DFT results

Hf2TiN (space group Cmmm) / MACE-MPA-0 (machine-learned potential) / volume per atom 16.2 A^3/atom
Sc3Bi2Se (space group Immm) / r2SCAN / volume per atom 24.9 A^3/atom
Ca2FeCo3Si2P2 (space group C2) / r2SCAN / volume per atom 14.3 A^3/atom
FeSi (iron monosilicide) (space group P6/mmm, hexagonal) / LDA / volume per atom 12.4 A^3/atom
WN (tungsten mononitride) (space group P63mc, hexagonal) / PBEsol / volume per atom 10.0 A^3/atom [observed: WN (P-6m2): volume 10.23 Å³/atom (diffraction)]
Ca2PdZn2 (space group Immm, orthorhombic) / N12 / volume per atom 21.7 A^3/atom
Cs2KInCl6 (space group Fm-3m) / WC / volume per atom 32.5 A^3/atom
B3InN4 (space group P-4m2, tetragonal) / MACE-MPA-0 (machine-learned potential) / volume per atom 7.9 A^3/atom
SSc4Se4Te (space group C2/m, monoclinic) / r²SCAN+rVV10 / volume per atom 24.7 A^3/atom
NiAuAl2 (space group P3m1) / SevenNet-l3i5 (machine-learned potential) / volume per atom 15.7 A^3/atom
BGa3InSb5 (space group R3m, rhombohedral) / r2SCAN / volume per atom 27.9 A^3/atom
As3Ga5InSb3 (space group P3m1, trigonal) / PBEsol / volume per atom 26.5 A^3/atom
Bi2CsKO4 (space group C2, monoclinic) / PBEsol / volume per atom 21.9 A^3/atom
Hf2IrPd (space group Fm-3m, cubic) / r²SCAN-L / volume per atom 17.8 A^3/atom
GaLiPtTi (space group F-43m, cubic) / MACE-MPA-0 (machine-learned potential) / volume per atom 14.5 A^3/atom
α-platinum(IV) oxide (space group P-3m1, trigonal) / rev-vdW-DF2 / volume per atom 11.7 A^3/atom
InN (indium(III) nitride) (space group F-43m, cubic), [111] axis strained uniaxially by +2.4% / PBEsol / volume per atom 15.7 A^3/atom [observed: unstrained InN (P63mc): volume 15.39 Å³/atom (diffraction)]
TlIn4Cl2Br3 (space group C2/m) / optB88-vdW / volume per atom 35.4 A^3/atom
L12 ScIr3 (space group Pm-3m) / PBEsol / volume per atom 14.8 A^3/atom
CuKO (space group I4/mmm, tetragonal) / r2SCAN / volume per atom 19.5 A^3/atom [observed: volume 19.82 Å³/atom (diffraction)]
La2N2Zn (space group I4/mmm, tetragonal) / r²SCAN+D3(BJ) / volume per atom 17.8 A^3/atom
Lu2Si2O7 (lutetium pyrosilicate) (space group C2/m, monoclinic), at a pressure of 16 GPa / HSE06 / volume per atom 11.5 A^3/atom [observed: Lu2Si2O7 (C2/m) at ambient pressure: volume 12.51 Å³/atom (293 K, diffraction)]
GaPSZn (space group R3m, rhombohedral) / LDA / volume per atom 19.4 A^3/atom
SrAs (space group Immm) / vdW-DF3-opt2 / volume per atom 32.2 A^3/atom
glaserite-type K3O8ScV2 / PBEsol / volume per atom 15.1 A^3/atom [observed: volume 15.36 Å³/atom (293 K, diffraction)]
SnTa5 (space group Cmmm, orthorhombic) / OFR2 / volume per atom 18.2 A^3/atom
HgTe2Zn (space group P3m1, trigonal) / PBEsol / volume per atom 31.1 A^3/atom
InAlN2 (space group R-3m) / PBEsol+D3(BJ) / volume per atom 10.2 A^3/atom
HfMg5 (space group Cmmm, orthorhombic) / PET-MAD-S 1.6 (machine-learned potential) / volume per atom 22.0 A^3/atom
AgMg6Rh (space group I4/mmm, tetragonal) / r2SCAN / volume per atom 19.2 A^3/atom
SiGe8C (space group R3m) / PET-OMAD-S (machine-learned potential) / volume per atom 20.2 A^3/atom
IrNaS2 (space group P63/mmc, hexagonal) / PBEsol / volume per atom 17.9 A^3/atom